When RbBrF2 [R-3m, rhombohedral] ((0001) in-plane biaxial strain of -2.25%) is calculated with HISS, the calculated smallest direct gap is 5.476 eV. We ran r2SCANh on Sc4InN5 [Immm] and found that its calculated smallest direct gap is 1.840 eV. We ran HISS on ScNbO4 [I41/a, tetragonal] (cell parameters taken from LuNbO4) and found that its calculated smallest direct gap is 5.967 eV. When ScNbO4 (P2/c) is measured, the optical gap is 4.8 eV (from a fit with excitons, not a Tauc plot, at room temperature, by diffuse reflectance, on a powder). We ran hybrid DFT (HSE06) on Na4ZnAs2 [R-3m, rhombohedral] and found that its calculated smallest direct gap is 1.367 eV. We ran B3PW91 on BP [R-3m, rhombohedral] and found that its calculated smallest direct gap is 3.770 eV. In experiments on BP (F-43m), the smallest direct gap is 4.25 eV (film, photo- and electroreflectance). We ran hybrid DFT (HSE06) on SrNaN [I4mm, tetragonal] and found that its calculated smallest direct gap is 1.399 eV. We ran evGW0@r2SCAN on Cs2SnHgBr6 [R-3, rhombohedral] ((0001) in-plane biaxial strain of +1.2%) and found that its calculated smallest direct gap is 2.234 eV. When Ag2ZnPbS4 [I-4, tetragonal] ((001) in-plane biaxial strain of -1.5%) is calculated with r2SCAN+rVV10 (remark: doubtful: the gap is so narrow that the bands may be crossed or inverted), the calculated smallest direct gap is 0.023 eV. We ran evGW@r2SCAN on CsRbGe2F6 [Pm] and found that its calculated smallest direct gap is 7.300 eV. When Y2In2GaN5 [R-3m, rhombohedral] ((10-10) in-plane biaxial strain of -1.5%) is calculated with r2SCANh, the calculated smallest direct gap is 2.580 eV, the strain-induced change in total energy is 5.694 meV/atom and the half-trace of the in-plane stress tensor (compression negative) is -5.048 GPa. When Ca2CdAsSb [Cmc21, orthorhombic] (cell parameters taken from Ca2MgAsSb) is calculated with HISS+SOC, the calculated smallest direct gap is 1.450 eV. When wolframite-type InVO4 [P2/c] is calculated with DD-RSH-CAM, the calculated smallest direct gap is 3.981 eV. We ran HISS on Cu2GeS3 [Cmc21, orthorhombic] and found that its calculated smallest direct gap is 1.995 eV. In the lab, Cu2GeS3 (Cc) shows a band gap of 1.59 eV (exciton photoluminescence). We ran revPBE0 on PtPdSe4 [P21/c] and found that its calculated smallest direct gap is 2.234 eV. When Ca2Cd3ZnO6 [C2] is calculated with hybrid DFT (HSE06), the calculated smallest direct gap is 2.615 eV. When BiAlO3 [Cm, monoclinic] is calculated with MS2, the calculated smallest direct gap is 2.812 eV. We ran r2SCAN+SOC on ordered ZnS0.4Se0.2Te0.4 [R3m, rhombohedral] (uniaxial strain ∥ [1-100]: +1%) and found that its calculated smallest direct gap is 0.541 eV. We ran optB88-vdW on CuInSnTe3Se [P1, triclinic] and found that its calculated smallest direct gap is 0.256 eV. When ordered W0.75Mo0.25SO [Pm, monoclinic] (uniaxial strain ∥ [100]: -2%) is calculated with r2SCAN+D3(BJ), the calculated smallest direct gap is 1.291 eV. We ran hybrid DFT (HSE06) on ordered LiAlSe0.5S1.5 [C2, monoclinic] and found that its calculated smallest direct gap is 4.358 eV. We ran DFT (LDA) on ScInS2 [R-3m, rhombohedral] and found that its calculated smallest direct gap is 1.251 eV. We ran hybrid DFT (HSE06) on ordered Mg0.5Hg0.5S [P3m1, trigonal] (uniaxial strain ∥ [1-100]: +1.5%) and found that its calculated smallest direct gap is 1.468 eV, its strain-induced change in total energy is 0.911 meV/atom and its uniaxial tensile stress (negative in compression) is 0.810 GPa. When SrMg5As4 [P-3m1, trigonal] (cell parameters taken from SrMg5P4) is calculated with r2SCAN0, the calculated smallest direct gap is 3.369 eV. When BiAlSb2S6 [R3m] is calculated with DFT (LDA), the calculated smallest direct gap is 0.463 eV. When delafossite CuAlO2 [R-3m, rhombohedral] ((10-10) in-plane biaxial strain of +1%) is calculated with HISS, the calculated smallest direct gap is 4.676 eV. When AgNCO [P21/m, monoclinic] is calculated with r2SCANh, the calculated smallest direct gap is 4.301 eV. When InAlS3 [R3c, rhombohedral] (uniaxial strain ∥ [0001]: -1.5%) is calculated with hybrid DFT (HSE06), the calculated smallest direct gap is 2.797 eV. We ran DFT-PBEsol on MgCd3Hg2S6 [P3m1, trigonal] and found that its calculated smallest direct gap is 0.409 eV. When ZnTa2O6 [P42/mnm] is calculated with DD-r2SCANH, the calculated smallest direct gap is 5.048 eV. In the lab, ZnTa2O6 (Pbcn) shows a band gap of 4.36 eV. When BeZnSTe [R3m, rhombohedral] (uniaxial strain ∥ [0001]: -0.8%) is calculated with mBEEF, the calculated smallest direct gap is 1.593 eV. When stannite-type Ag2ZnSnS4 is calculated with optB86b-vdW, the calculated smallest direct gap is 0.165 eV. When ordered Y2Se1.5S0.5Te [C2, monoclinic] is calculated with HISS, the calculated smallest direct gap is 2.861 eV.